First-principles data

Task: estimate the DFT-r2SCAN result for ScHfN₂ (space group I4₁/amd, no. 141).
Answer: middle principal plasma frequency normalised by the highest 1

Task: estimate the DFT-r2SCAN result for NiSb₃ (space group Im-3, no. 204).
Answer: magnetization M 0.00 μ_B/atom

Task: estimate the DFT-HSE06 result for cadmium tetraphosphide (space group P2₁/c, no. 14).
Answer: calculated band gap 1.03 eV
When CdP4 (P21/c) is measured, the band gap is 0.91 eV.

Task: estimate the self-consistent phonons (a learned potential corrected by r2SCAN, on DFT's structure as the potential relaxed it when warm) result for PtSnSe (space group Pca2₁, no. 29) (temperature: 300).
Answer: lowest static phonon frequency in the supercell at 300 K (SCPH, r2SCAN-corrected potential) 50 cm^-1, lowest static phonon frequency among unit-cell-doubling modes at 300 K from SCPH using an r²SCAN-corrected interatomic potential 50 cm^-1, lowest static optical phonon frequency at Γ (SCPH, r²SCAN-corrected potential, 300 K) 79 cm^-1, static frequency of the lowest zone-center optical phonon, if polar, at 300 K (SCPH, r2SCAN-corrected potential) 79 cm^-1, SCPH anharmonicity parameter σ at T = 300 K with an interatomic potential corrected to the r2SCAN level 0.16 and SCPH atomic volume at 300 K using an r2SCAN-corrected potential 21.18 Å³ per atom

Q: What does the Wannier-Mott model (on r2SCAN's masses and permittivity) give for sodium zinc antimonide (space group Pnma, no. 62)?
A: The exciton Bohr radius (Wannier-Mott model) is 56.3 Å and the excitonic binding energy E_B from the Mott–Wannier model is 0.010 eV.

Task: estimate the DFT-r2SCAN result for holmium orthoferrite (HoFeO₃).
Answer: V/N 11.1 Å³ per atom
Experimentally, it has a volume of 11.22 Å³/atom (diffraction).

Task: estimate the DFT-PBEsol result for MgPt₂ZnSn₂ (space group P-4m2, no. 115).
Answer: magnetization M 0.00 μ_B/atom

Task: estimate the DFT-r2SCAN result for Na2MgSi (space group P63/mmc).
Answer: ρ_calc 1.74 g/cm³, energy relative to the most stable decomposition products 5 meV/atom and cohesive energy of the solid 2.22 eV per atom

Task: estimate the r2SCAN+D4 result for Cd₂OF₂ (space group I-42d, no. 122).
Answer: magnetization M 0.00 μ_B/atom

Q: What does DFT-r2SCAN give for sodium cuprate(III) (space group C2/m, no. 12)?
A: The ρ_calc is 4.29 g/cm³ and the energy relative to the most stable decomposition products is -91 meV/atom.

Q: What does r2SCAN, from the optical spectrum give for Na₅Li₂Hg (space group Pmma, no. 51)?
A: The Drude plasma frequency is 4.33 eV.

Q: What does r2SCAN+rVV10 give for Lu4NH4 (space group R-3m)?
A: The magnetization M is 0.07 μ_B/atom.

Q: What does DFT-r2SCAN give for tetraberyllium boride (space group P4/nmm, no. 129)?
A: The magnetization M is 0.00 μ_B/atom.

Task: estimate the DFT-PBEsol result for CaCo₂Ge₂ (space group I4/mmm, no. 139).
Answer: calculated band gap 0.00 eV

Q: What does GW (G0W0@HSE06) give for RbCdAs₃O₆ (space group P3, no. 143) (start: HSE06)?
A: The calculated band gap is 4.46 eV.

Task: estimate the DFT-r2SCAN result for thallium perrhenate (space group Pnma, no. 62).
Answer: magnetization M 0.00 μ_B/atom

Q: What does DFT-r2SCAN give for sodium bismuth sulfide (space group C2/c, no. 15)?
A: The ρ_calc is 5.09 g/cm³, the energy relative to the most stable decomposition products is 18 meV/atom and the cohesive energy of the solid is 3.18 eV per atom.

Q: What does DFT (LDA) give for LiP3S2 (space group P-3m1)?
A: The TDDFT absorption depth at 30.4 nm is 282.7 nm, the TDDFT absorption depth at 58.4 nm is 14.5 nm, the reflectance at a wavelength of 30.4 nm from time-dependent density functional theory is 0.35 %, the reflectance at a wavelength of 58.4 nm from time-dependent density functional theory is 18.3 % and the ratio of the absorption depth at 30.4 nm to that at 58.4 nm is 19.5.

Q: What does vdW-DF-cx give for tin(II) telluride (space group R-3m, no. 166)?
A: The enthalpy of formation is -0.21 eV per atom.
Experimentally, SnTe (Fm-3m) has a formation enthalpy of -0.315 eV/atom (298 K).

Task: estimate the DFT-r2SCAN result for CaZnAl (space group Pnma).
Answer: ρ_calc 3.42 g/cm³, energy relative to the most stable decomposition products 1 meV/atom, cohesive energy of the solid 2.72 eV per atom and Fermi-level density of states 0.46 per eV per atom

Task: estimate the DFT-r2SCAN result for LuTaC₂ (space group R-3m, no. 166).
Answer: ρ_calc 12.68 g/cm³, cohesive energy of the solid 7.63 eV per atom and Fermi-level density of states 0.133 per eV per atom

Task: estimate the r2SCAN, of the electrons alone, at long wavelengths result for LaCuZnAsP (space group P3m1, no. 156).
Answer: real part of the refractive index 4.010 and birefringence magnitude 0.144

Q: What does DFT-PBEsol give for CaPd2As2 (space group I4/mmm) (compare: mixture)?
A: The PBEsol equilibrium volume is 18.55 Å³ per atom and the PBEsol formation energy is -0.767 eV per atom.

Q: What does DFT-r2SCAN give for CaY₂Co (space group R3m, no. 160)?
A: The enthalpy of formation is 0.17 eV per atom.

Q: What does phonons alone in r2SCAN, at 300 K give for Ti2TcH2 (space group I4/mmm)?
A: The electron mean free path λ at 300 K (r2SCAN) is 10.0 nm.

Q: What does r2SCAN, static, by perturbation theory give for Al2CO (space group Pna21)?
A: The static Kurtz–Perry coefficient d_KP is 1.52 pm/V and the static-limit second-order nonlinear coefficient d for identical polarisations at the optimum orientation is 3.05 pm/V.

Q: What does HSE06+D3 give for Zn₂H₃(BF₄) (space group Pmn2₁, no. 31)?
A: The calculated band gap is 5.65 eV.

Q: What does r2SCAN+rVV10 give for Pb₂TiO₄ (space group Imm2, no. 44)?
A: The ρ_calc is 8.09 g/cm³, the energy relative to the most stable decomposition products is 45 meV/atom and the cohesive energy of the solid is 5.39 eV per atom.

Q: What does DFT-r2SCAN give for Cr₃GeC (space group Cmcm, no. 63) (no spin)?
A: The enthalpy of formation is 0.12 eV per atom.

Q: What does DFT-HSE06 give for anti-Ruddlesden-Popper Ca₄Sb₂O (space group I4/mmm, no. 139)?
A: The calculated E_g^dir is 1.84 eV.

Task: estimate the DFT (LDA) result for L12 YPt₃ (compare: elements).
Answer: calculated LDA band gap 0.00 eV

Task: estimate the r2SCAN, static, by perturbation theory result for SrBe(CO₃)₂ (space group C2, no. 5).
Answer: static powder d_eff 1.46 pm/V and static SHG d_max (parallel polarizations) 2.01 pm/V